Simulation summary

compound  space group  method  maximum atom-resolved spin moment [μB]  measured
ilmenite-type manganese metagermanate  R-3  r2SCAN+rVV10  4.511  ordered moment 4.6 μB (for Mn, at 4.2 K, by neutron diffraction, on a powder)